{"compound": "monoclinic Pb2LaNbO6", "space_group": "#12", "system": "+1% biaxial strain in the (010) plane", "method": "PBE", "volume [Å³ per atom]": 16.1}
{"compound": "orthorhombic TaNb2Ru9", "space_group": "#65", "system": "+0.8% biaxial strain in the (100) plane", "method": "r2SCAN", "longest distance from Nb to its first shell of neighbours [Å]": 2.763, "strain normal to the (100) plane [%]": -0.565}
{"compound": "monoclinic HfTi3Si3Ge", "space_group": "#6", "system": "-1% uniaxial strain along [001]", "method": "PBE", "volume [Å³ per atom]": 15.8}
{"compound": "rhombohedral AgBiO2", "space_group": "#166", "method": "SevenNet-l3i5+D3(BJ) (machine-learned potential)", "formation energy [eV per atom]": -0.77}
{"compound": "SnSSe", "system": "2D sheet", "method": "PBE", "ionization energy [eV]": 6.22}
{"compound": "tetragonal CdZn2O3", "space_group": "#119", "method": "PET-MAD-S 1.6+D3(BJ) (machine-learned potential)", "volume [Å³ per atom]": 13.0}
{"compound": "Hf2TiN3", "space_group": "C2/m", "system": "C2/m order", "method": "r2SCAN", "computed band gap [eV]": 0.00}
{"compound": "monoclinic Ge3HfO8", "space_group": "#12", "method": "MACE-MPA-0+D3(BJ) (machine-learned potential)", "volume [Å³ per atom]": 10.2}
{"compound": "monoclinic RbCrSn3O8", "space_group": "#8", "method": "PBE+U", "computed gap between filled and empty bands at the mesh's k-points, which can be wider than the band gap (0 if under 0.1 eV) [eV]": 1.47}
{"compound": "monoclinic AgPdNi2Si4", "space_group": "#6", "method": "PBEsol", "density [g/cm³]": 6.731, "mean distance to the nearest neighbour [Å]": 2.348, "lattice constant a [Å]": 5.431, "lattice constant b [Å]": 3.426, "lattice constant c [Å]": 5.887, "β of the conventional cell [°]": 90.53}
{"compound": "rhombohedral Cd2PCl", "space_group": "#160", "system": "+2.4% biaxial strain in the (0001) plane", "method": "PET-OMat-S (machine-learned potential)", "energy relative to the unstrained cell [meV/atom]": 9.095, "mean in-plane stress, positive in tension [GPa]": 1.955}
{"compound": "2H-SiC", "method": "optB88-vdW", "computed smallest direct gap [eV]": 4.081, "lab value": "SiC (cubic, F-43m): smallest direct gap = 6.0 eV (300 K)"}
{"compound": "MgInGaSnN4", "space_group": "Pm", "method": "PBE0", "computed smallest direct gap [eV]": 2.409}
{"compound": "orthorhombic CdPbSSe", "space_group": "#25", "method": "PBEsol", "remark": "doubtful", "hole mass (harmonic mean over directions) [m_e]": 0.706}
{"compound": "rhombohedral GaAlPAs", "space_group": "#160", "system": "-0.5% biaxial strain in the (11-20) plane", "method": "WC+SOC", "computed smallest direct gap [eV]": 1.204}
{"compound": "orthorhombic KLaTi2O6", "space_group": "#38", "method": "PBE", "lattice constant a [Å]": 7.861, "lattice constant b [Å]": 5.586, "lattice constant c [Å]": 5.605, "density [g/cm³]": 4.989, "mean distance to the nearest neighbour [Å]": 2.067}
{"compound": "hexagonal InP", "space_group": "#194", "method": "SevenNet-l3i5 (machine-learned potential)", "bulk modulus [GPa]": 68, "lab value": "InP (cubic, F-43m): bulk modulus = 71 GPa"}
{"compound": "trigonal MgSiN2", "space_group": "#156", "method": "PET-OMat-S (machine-learned potential)", "lowest optical phonon at the zone centre (negative if imaginary) [cm⁻¹]": 207.1}
{"compound": "trigonal IrNi2Si6", "space_group": "#164", "method": "rVV10", "density of states within about 0.2 eV of the Fermi level [states/eV per atom]": 0.301}
{"compound": "sulvanite-type Cu3TaS4", "space_group": "#215", "system": "on the lattice of Cu3TaSe4", "method": "HSEsol", "computed band gap [eV]": 2.98, "lab value": "unstrained Cu3TaS4 (P-43m): band gap = 2.75 eV (powder, optical measurement)"}
{"compound": "RuNiSi2", "space_group": "P21", "system": "+1.6% biaxial strain in the (100) plane", "method": "LDA", "remark": "without LO-TO splitting", "highest zone-center phonon [cm⁻¹]": 441}
{"compound": "cubic TiGeO4", "space_group": "#216", "system": "on the lattice of SiGeO4", "method": "r2SCAN", "electron effective mass [electron masses]": 0.70}
{"compound": "tetragonal KScAg4O4", "space_group": "#119", "method": "PBEsol", "remark": "doubtful", "hole mass (harmonic mean over directions) [m_e]": 1.831}
{"compound": "orthorhombic CaOsS3", "space_group": "#62", "method": "PBE", "volume [Å³ per atom]": 18.7}